Simulation summary

[PET-MAD-S 1.6 (machine-learned potential)] TiNbWAl5 [P4/mmm]: volume = 16 Å³ per atom
[r2SCAN] B1 LaS: volume = 26 Å³ per atom; vs experiment: volume 25.08 Å³/atom (diffraction)
[PBEsol] ZrGeO4 [I41/a]: volume = 10 Å³ per atom; vs experiment: volume 10.41 Å³/atom (diffraction)
[PET-OMAD-S (machine-learned potential)] cubic Na4HI3 [Pm-3m]: volume = 30 Å³ per atom